First-principles data

compound, space group, functional, remark, result, measured
crednerite CuMnO2, -, r²SCAN+rVV10, -, "largest atom-resolved magnetic moment 3.25 Bohr magnetons; saturation magnetization 0.00 T; lowest energy among non-FM spin configurations, referenced to FM -52 meV per magnetic atom", "ordered moment 3.03 μB (for Mn, roughly, at 4 K, by neutron diffraction, on a powder)"
cubic MnSc2Se4, "Fd-3m, no. 227", r²SCAN+rVV10, -, "largest atom-resolved magnetic moment 4.28 Bohr magnetons; saturation magnetization 0.00 T; lowest energy among non-FM spin configurations, referenced to FM -6 meV per magnetic atom", "ordered moment 3.57 μB (for Mn, 1.25 K, neutron powder diffraction), saturation moment per atom 0.6786 μB (single crystal, in a saturating field, 0.5 K, pulsed-field magnetization to 23 T)"
cubic MgNiRhIn, "F-43m, no. 216", r2SCAN, -, "largest atom-resolved magnetic moment 0.21 Bohr magnetons; saturation magnetization 0.05 T; spin polarization ratio at the Fermi energy (absolute value) 33 %; lowest energy among non-FM spin configurations, referenced to FM 1 meV per magnetic atom", -
KMnCl4, R-3, r²SCAN+U, -, "largest atom-resolved magnetic moment 3.78 Bohr magnetons; saturation magnetization 0.28 T; lowest energy among non-FM spin configurations, referenced to FM 23 meV per magnetic atom", -
KCr2O4, C2/m, PBE, -, "largest atom-resolved magnetic moment 2.06 Bohr magnetons; saturation magnetization 0.62 T; spin polarization ratio at the Fermi energy (absolute value) 100 %; lowest energy among non-FM spin configurations, referenced to FM 0.0 meV per magnetic atom", -
monoclinic Mn5VO8, "C2/m, no. 12", r²SCAN+U, the magnetic order is undecided, "largest atom-resolved magnetic moment 4.02 Bohr magnetons; saturation magnetization 0.15 T; lowest energy among non-FM spin configurations, referenced to FM -23.5 meV per magnetic atom", -
monoclinic FeGe2TaO8, "Pm, no. 6", r²SCAN+U, -, "largest atom-resolved magnetic moment 3.93 Bohr magnetons; saturation magnetization 0.00 T; lowest energy among non-FM spin configurations, referenced to FM -12.4 meV per magnetic atom", -
cubic Hf2MnIn, "Fm-3m, no. 225", r2SCAN, -, "largest atom-resolved magnetic moment 3.91 Bohr magnetons; saturation magnetization 0.00 T; spin polarization ratio at the Fermi energy (absolute value) 0.0 %; lowest energy among non-FM spin configurations, referenced to FM -40 meV per magnetic atom", -
tetragonal Eu2OsIr3Si4, "P-4m2, no. 115", PBE, -, "largest atom-resolved magnetic moment 6.61 Bohr magnetons; saturation magnetization 0.00 T; spin polarization ratio at the Fermi energy (absolute value) 0.0 %; lowest energy among non-FM spin configurations, referenced to FM -1 meV per magnetic atom", -
monoclinic Zn3Fe3O8, "C2/m, no. 12", r²SCAN+U, the magnetic order is undecided, "largest atom-resolved magnetic moment 3.98 Bohr magnetons; saturation magnetization 0.00 T; spin polarization ratio at the Fermi energy (absolute value) 0.0 %; lowest energy among non-FM spin configurations, referenced to FM -3 meV per magnetic atom", -
orthorhombic MoF3, "Cmmm, no. 65", r²SCAN+U, -, "largest atom-resolved magnetic moment 1.74 Bohr magnetons; saturation magnetization 0.00 T; lowest energy among non-FM spin configurations, referenced to FM -61 meV per magnetic atom", "MoF3 (distorted ReO3 type, R-3c): ordered moment 3 μB (for Mo)"
monoclinic BiMnO3, "C2/c, no. 15", r²SCAN+U, -, "largest atom-resolved magnetic moment 4.01 Bohr magnetons; saturation magnetization 0.76 T; lowest energy among non-FM spin configurations, referenced to FM 49.6 meV per magnetic atom", "saturation moment per atom 0.72 μB (monoclinic distorted perovskite, ceramic, 5 K, magnetometry); BiMnO3 (monoclinic perovskite, C2): ordered moment 3.2 μB (for Mn, 20 K, neutron powder diffraction)"
orthorhombic Co2Ni, "Immm, no. 71", r2SCAN, -, "largest atom-resolved magnetic moment 1.96 Bohr magnetons; saturation magnetization 1.59 T; spin polarization ratio at the Fermi energy (absolute value) 75 %; lowest energy among non-FM spin configurations, referenced to FM 133.6 meV per magnetic atom", -
rhombohedral FeMoCl6, "R3, no. 146", r²SCAN+U+rVV10, -, "largest atom-resolved magnetic moment 4.04 Bohr magnetons; saturation magnetization 0.12 T; lowest energy among non-FM spin configurations, referenced to FM -41.6 meV per magnetic atom", -
rhombohedral GdYFe4, "R-3m, no. 166", r2SCAN, -, "largest atom-resolved magnetic moment 7.61 Bohr magnetons; saturation magnetization 0.04 T; spin polarization ratio at the Fermi energy (absolute value) 69 %; lowest energy among non-FM spin configurations, referenced to FM -102 meV per magnetic atom", -
orthorhombic GdSnGe, "Cmcm, no. 63", r2SCAN, -, "largest atom-resolved magnetic moment 7.13 Bohr magnetons; saturation magnetization 0.00 T; spin polarization ratio at the Fermi energy (absolute value) 0.0 %; lowest energy among non-FM spin configurations, referenced to FM -14 meV per magnetic atom", -
orthorhombic Fe2O2Br, "Immm, no. 71", r²SCAN+rVV10, -, "largest atom-resolved magnetic moment 3.45 Bohr magnetons; saturation magnetization 0.00 T; spin polarization ratio at the Fermi energy (absolute value) 0.0 %; lowest energy among non-FM spin configurations, referenced to FM -133 meV per magnetic atom", -
orthorhombic NaMn2CuAs2, "Amm2, no. 38", r2SCAN, -, "largest atom-resolved magnetic moment 3.95 Bohr magnetons; saturation magnetization 0.00 T; lowest energy among non-FM spin configurations, referenced to FM -422 meV per magnetic atom", -
monoclinic KCuIO5, "C2/c, no. 15", r2SCAN, -, "largest atom-resolved magnetic moment 0.60 Bohr magnetons; saturation magnetization 0.00 T; lowest energy among non-FM spin configurations, referenced to FM -42 meV per magnetic atom", -
KFe(SO4)2, C2/m, r²SCAN+U, -, "largest atom-resolved magnetic moment 4.04 Bohr magnetons; saturation magnetization 0.00 T; lowest energy among non-FM spin configurations, referenced to FM -10.4 meV per magnetic atom", -
MnCo4Al3, Im-3m, PBE, -, "largest atom-resolved magnetic moment 2.73 Bohr magnetons; saturation magnetization 0.50 T; spin polarization ratio at the Fermi energy (absolute value) 94 %; lowest energy among non-FM spin configurations, referenced to FM 126 meV per magnetic atom", -
tetragonal CoMnSe2, "I-42d, no. 122", PBEsol, -, largest atom-resolved magnetic moment 3.59 Bohr magnetons; saturation magnetization 0.29 T; spin polarization ratio at the Fermi energy (absolute value) 100 %, -
orthorhombic LaMnNi4, "Cccm, no. 66", r2SCAN, the magnetic order is undecided, "largest atom-resolved magnetic moment 3.62 Bohr magnetons; saturation magnetization 0.66 T; spin polarization ratio at the Fermi energy (absolute value) 35 %; lowest energy among non-FM spin configurations, referenced to FM 1 meV per magnetic atom", "LaMnNi4 (alloy, P6/mmm): ordered moment 3.25 μB (for Mn, 30 K, neutron powder diffraction)"
CoGeF8, Imm2, r2SCAN, -, "largest atom-resolved magnetic moment 2.12 Bohr magnetons; saturation magnetization 0.00 T; lowest energy among non-FM spin configurations, referenced to FM -8 meV per magnetic atom", -
cubic Tl2AgFeF6, "Fm-3m, no. 225", r2SCAN, -, "largest atom-resolved magnetic moment 3.98 Bohr magnetons; saturation magnetization 0.00 T; lowest energy among non-FM spin configurations, referenced to FM -11 meV per magnetic atom", -
orthorhombic SrMn2O4, "C222_1, no. 20", r²SCAN+U+rVV10, -, "largest atom-resolved magnetic moment 3.29 Bohr magnetons; saturation magnetization 0.00 T; lowest energy among non-FM spin configurations, referenced to FM -20.8 meV per magnetic atom", -
MnFe4B2P, I4/mcm, r2SCAN, -, "largest atom-resolved magnetic moment 2.69 Bohr magnetons; saturation magnetization 1.67 T; spin polarization ratio at the Fermi energy (absolute value) 23 %; lowest energy among non-FM spin configurations, referenced to FM 25 meV per magnetic atom", "MnFe4B2P (alloy, tetragonal Cr5B3 type, I4/mcm): saturation moment per atom 0.9387 μB (5 K, SQUID magnetometry)"
Zr2Co3Al, P-3m1, r2SCAN, -, "largest atom-resolved magnetic moment 1.19 Bohr magnetons; saturation magnetization 0.26 T; spin polarization ratio at the Fermi energy (absolute value) 89 %; lowest energy among non-FM spin configurations, referenced to FM 45 meV per magnetic atom", -
cubic CoBe3, "Fm-3m, no. 225", r2SCAN, -, "largest atom-resolved magnetic moment 0.29 Bohr magnetons; saturation magnetization 0.00 T; spin polarization ratio at the Fermi energy (absolute value) 0.0 %; lowest energy among non-FM spin configurations, referenced to FM -1 meV per magnetic atom", -
cubic Co5S4, "P-43m, no. 215", r2SCAN, -, largest atom-resolved magnetic moment 2.10 Bohr magnetons; saturation magnetization 0.57 T; spin polarization ratio at the Fermi energy (absolute value) 98 %, -
RbMnZrF7, Cmcm, r²SCAN+U, the magnetic order is undecided, "largest atom-resolved magnetic moment 4.30 Bohr magnetons; saturation magnetization 0.38 T; lowest energy among non-FM spin configurations, referenced to FM 0.0 meV per magnetic atom", -
orthorhombic FeCrV2O8, "Pmma, no. 51", r²SCAN+U, -, "largest atom-resolved magnetic moment 4.00 Bohr magnetons; saturation magnetization 0.00 T; lowest energy among non-FM spin configurations, referenced to FM -17 meV per magnetic atom", -